Calculations on PtAg<sub>2</sub>Cu<sub>5</sub> (Cm) with HSE06 yield a mean density of states in a window of roughly ±0.4 eV centred on E<sub>F</sub> of 0.243 states/eV per atom.
Calculations on neutral C on the Sn site in SnSi<sub>5</sub>CGe<sub>5</sub> (Pmm2) (supercell of 48 atoms) with r2SCAN yield a mean density of states in a window of roughly ±0.4 eV centred on E<sub>F</sub> of 0.078 states/eV per atom.
Calculations on Hf<sub>2</sub>PdNiSi<sub>4</sub> (Pm) with r2SCAN yield a mean density of states in a window of roughly ±0.4 eV centred on E<sub>F</sub> of 0.447 states/eV per atom.
With PBEsol, we obtain for BaSr<sub>2</sub>Cu (R3m) a mean density of states in a window of roughly ±0.4 eV centred on E<sub>F</sub> of 1.047 states/eV per atom.
With PBEsol, we obtain for neutral interstitial N in HfNb<sub>2</sub>VN<sub>4</sub> (P3m1) (supercell of 32 atoms) a mean density of states in a window of roughly ±0.4 eV centred on E<sub>F</sub> of 0.329 states/eV per atom.
With HLE17, we obtain for a neutral N-site vacancy (site 2 of 2) in Ta<sub>5</sub>C<sub>2</sub>N<sub>3</sub> (P-6m2) (supercell of 40 atoms) a mean density of states in a window of roughly ±0.4 eV centred on E<sub>F</sub> of 0.423 states/eV per atom.
With PBEsol, we obtain for Ta on the Mo site (site 1 of 2) in Nb<sub>4</sub>WMo<sub>3</sub> (P4/mmm) (1 out of 12) a mean density of states in a window of roughly ±0.4 eV centred on E<sub>F</sub> of 0.732 states/eV per atom.
Calculations on neutral Se on the Te site (site 1 of 3) in Pt<sub>3</sub>SSe<sub>2</sub>Te<sub>3</sub> (Cm) (supercell of 27 atoms) with HSE06 yield a mean density of states in a window of roughly ±0.4 eV centred on E<sub>F</sub> of 0.184 states/eV per atom.
Calculations on Mg<sub>2</sub>Rh<sub>9</sub>Zn (P4/mmm) with PBEsol yield a mean density of states in a window of roughly ±0.4 eV centred on E<sub>F</sub> of 1.132 states/eV per atom.
With HSE06, we obtain for In on the Al site in LaYAgAl (P4mm) (1 out of 8) a mean density of states in a window of roughly ±0.4 eV centred on E<sub>F</sub> of 0.557 states/eV per atom.
With r²SCAN+SOC, we obtain for Ga substituting for Au (site 1 of 4) in Mg2Au9Zn (P4/mmm) (1 in 18) (remark: doubtful) a mean density of states in a window of roughly ±0.4 eV centred on E<sub>F</sub> of 0.295 states/eV per atom.
Calculations on a neutral Te-site vacancy (4-fold site) in CsUTiTe<sub>5</sub> (Pmma) (supercell of 32 atoms) with r2SCAN yield a mean density of states in a window of roughly ±0.4 eV centred on E<sub>F</sub> of 0.398 states/eV per atom, a spin polarization around the Fermi energy of 51.18 %, a net spin magnetic moment per cell of 9.647 μ_B and a largest atomic spin magnetic moment of 2.186 μ_B.
With GAM, we obtain for MgNiAu<sub>6</sub> (P4/mmm) a mean density of states in a window of roughly ±0.4 eV centred on E<sub>F</sub> of 0.453 states/eV per atom.
Calculations on Bi on the Si site in IrPtSi (F-43m) (1 out of 8) with HSE03 yield a mean density of states in a window of roughly ±0.4 eV centred on E<sub>F</sub> of 0.268 states/eV per atom.
With r2SCAN, we obtain for W on the Ta site in TaNb<sub>2</sub>AlB<sub>8</sub> (P6/mmm) (1 out of 4) a mean density of states in a window of roughly ±0.4 eV centred on E<sub>F</sub> of 0.248 states/eV per atom.
Calculations on CaCu<sub>2</sub>As<sub>2</sub> (Cmme) with PBEsol yield a mean density of states in a window of roughly ±0.4 eV centred on E<sub>F</sub> of 0.278 states/eV per atom.
With PBEsol, we obtain for a neutral C interstitial defect in U<sub>2</sub>RhSi<sub>3</sub> (P6/mmm) (supercell of 36 atoms) a mean density of states in a window of roughly ±0.4 eV centred on E<sub>F</sub> of 1.772 states/eV per atom, a spin polarization around the Fermi energy of 47.79 %, a net spin magnetic moment per cell of 20.64 μ_B and a largest atomic spin magnetic moment of 1.693 μ_B.
With optB86b-vdW, we obtain for Ge on the Al site in Pt<sub>7</sub>Al (Fm-3m) (1 out of 4) a mean density of states in a window of roughly ±0.4 eV centred on E<sub>F</sub> of 0.984 states/eV per atom.
Calculations on a neutral Al-site vacancy (next to 8 Al, 1 Mo and 3 Nb) in TaNbMoAl<sub>9</sub> (Cm) (supercell of 36 atoms) with r²SCAN+rVV10 yield a mean density of states in a window of roughly ±0.4 eV centred on E<sub>F</sub> of 0.215 states/eV per atom, a net spin magnetic moment per cell of 0.000 μ_B and a largest atomic spin magnetic moment of 0.000 μ_B.
Calculations on neutral Zn on the Cr site in CrIr<sub>2</sub>Zn (P4/mmm) (supercell of 32 atoms) with GAM yield a mean density of states in a window of roughly ±0.4 eV centred on E<sub>F</sub> of 0.780 states/eV per atom.
Calculations on Cu on the Au site in La<sub>3</sub>Au<sub>2</sub>Ag<sub>3</sub> (P31m) (1 out of 6) with HSE06 yield a mean density of states in a window of roughly ±0.4 eV centred on E<sub>F</sub> of 0.619 states/eV per atom.
Calculations on Fe<sub>2</sub>AlB<sub>2</sub> (Cmmm) with r2SCAN yield a mean density of states in a window of roughly ±0.4 eV centred on E<sub>F</sub> of 0.195 states/eV per atom, a spin polarization around the Fermi energy of 25.57 % and a largest atomic spin magnetic moment of 1.602 μ_B. In the lab, it shows an ordered moment of 1.22 μB (for Fe, 5 K, SQUID saturation magnetization per Fe atom).
With PBEsol, we obtain for As substituting for Se in Bi3SeS3 (P21/m) (1 in 4) a mean density of states in a window of roughly ±0.4 eV centred on E<sub>F</sub> of 0.305 states/eV per atom.
Calculations on a neutral Al-site vacancy in Mg<sub>3</sub>CuAl<sub>3</sub>Ge<sub>2</sub> (P31m) (supercell of 27 atoms) with HSE06 yield a mean density of states in a window of roughly ±0.4 eV centred on E<sub>F</sub> of 0.224 states/eV per atom.